Computed values

DFT-r2SCAN run on Ti6PbC5 (P63/mmc) finished: mean atomic volume = 12 Å³ per atom
DFT-HSE06 run on HfZr2GeO8 (I-42m) finished: mean atomic volume = 11 Å³ per atom
DFT-r2SCAN run on Cu2Ni8Te9 (P4) finished: mean atomic volume = 23 Å³ per atom
r2SCAN+rVV10 run on La3AsTe3 (I4132) finished: mean atomic volume = 37 Å³ per atom
DFT-r2SCAN run on Na2Li2Rh4Pd8Ge3Si3 (C2/m) finished: mean atomic volume = 14 Å³ per atom
DFT-r2SCAN run on PtSbTe (P213) finished: mean atomic volume = 24 Å³ per atom
r2SCAN+rVV10 run on BiIn3Te4 (Pm-3m) finished: mean atomic volume = 31 Å³ per atom
DFT-r2SCAN run on BaZr4N6 (P2/c) finished: mean atomic volume = 16 Å³ per atom
DFT-r2SCAN run on Ag3V4O12 (C2/m) finished: mean atomic volume = 13 Å³ per atom
DFT-r2SCAN run on ZnMoN2 (P63/mmc) finished: mean atomic volume = 10 Å³ per atom
r2SCAN+rVV10 run on K3IrSn12 (Fm-3) finished: mean atomic volume = 34 Å³ per atom
r2SCAN+rVV10 run on KSbO3 (R-3) finished: mean atomic volume = 15 Å³ per atom [lab value: volume = 15.11 Å³/atom (diffraction)]
r2SCAN+rVV10 run on CuNiVO4 (Cmcm) finished: mean atomic volume = 10 Å³ per atom
DFT-r2SCAN run on HoNi4Zn (F-43m) finished: mean atomic volume = 13 Å³ per atom
DFT-r2SCAN run on Sc35Al12N25 (C2/m) finished: mean atomic volume = 14 Å³ per atom
r2SCANh run on AgBO2 (Cc) finished: mean atomic volume = 15 Å³ per atom
DFT-HSE06 run on AgZn2AlS4 (I-42m) finished: mean atomic volume = 21 Å³ per atom
r2SCAN+rVV10 run on Tl2Nb4O11 (C2/c) finished: mean atomic volume = 14 Å³ per atom
DFT-r2SCAN run on Sr4Be4Ge19 (I-43m) finished: mean atomic volume = 21 Å³ per atom
DFT-r2SCAN run on Cs20IrAs3S16F8 (Cm) finished: mean atomic volume = 36 Å³ per atom
DFT-r2SCAN run on Ta17Zn5 (P2/m) finished: mean atomic volume = 17 Å³ per atom
DFT-r2SCAN run on MnSiTe3 (C2/m) finished: mean atomic volume = 30 Å³ per atom
DFT-r2SCAN run on Ni2Pt (Immm) finished: mean atomic volume = 12 Å³ per atom
r2SCANh run on Mg8PtCd7Si16P32 (P-4) finished: mean atomic volume = 21 Å³ per atom
DFT-r2SCAN run on GaSnSbO6 (Pnc2) finished: mean atomic volume = 11 Å³ per atom
r2SCANh run on NaMg5Nb5O17(SO4) (P1) finished: mean atomic volume = 13 Å³ per atom
DFT-PBEsol run on ReRuAlSi2 (I4mm) finished: mean atomic volume = 13 Å³ per atom
r2SCAN+rVV10 run on Bi2Mn(TeO6)(SeO4)2 (P-31c) finished: mean atomic volume = 14 Å³ per atom
DFT-r2SCAN run on BaGa8 (I4/mmm) finished: mean atomic volume = 22 Å³ per atom
r2SCAN+rVV10 run on KAl4O2N3 (P-4m2) finished: mean atomic volume = 11 Å³ per atom
r2SCAN+rVV10 run on PdAlTe2 (R-3m) finished: mean atomic volume = 24 Å³ per atom
DFT-r2SCAN run on Ac2MgSiN4 (P21/m) finished: mean atomic volume = 15 Å³ per atom